r2SCAN predicts that Zr₄InS₈ (R3̄m) has a volume of 26.7 Å³/atom.

r2SCAN predicts that K₇Cs₂ (R3̄m) has a formation energy of 0.02 eV/atom.

PBEsol ΔSCF, scaled to measurement predicts that BaSiP₂O₈ (C2/m) has an estimated energy of Ce³⁺'s lowest 4f-5d absorption of 4.21 eV.

r2SCAN gives the (112̄0) face of Mn₂Si (P6₃/mmc) a surface energy of 1.59 J/m2.

r2SCAN predicts that a dilute V solute in Zr₅MgN₆ (C2/m) has a heat of solution of V of -1.32 eV, a heat of solution of V at saturation of 0.36 eV and a change of volume by one atom of V of -4.2 Å³.

r2SCAN+rVV10 gives KLi2PSe4 (I-42m) a net magnetic moment of 0.00 μB/atom.

r2SCAN predicts that Ti4CuGa5 (P4/mmm) has a formation energy of -0.43 eV/atom.

evGW0 from r2SCAN gives Rb₂S₅ (P2₁2₁2₁) a least direct gap by evGW0 of 3.88 eV.

HSE06 predicts that CdCu₂GeSe₃S (Cm) has a calculated least direct gap of 1.06 eV and a calculated band gap with spin-orbit coupling of 1.01 eV.

r2SCAN predicts that MgAg₂SiSe₃S (Cm) has a net magnetic moment of 0.00 μB/atom.

r2SCAN predicts that the (111) surface of TlAgPbAs2S5 (P-1) has an ionization energy of 5.34 eV.

HSE06 gives V₈MnCa₇O₁₆ (C2) a formation energy of -2.66 eV/atom.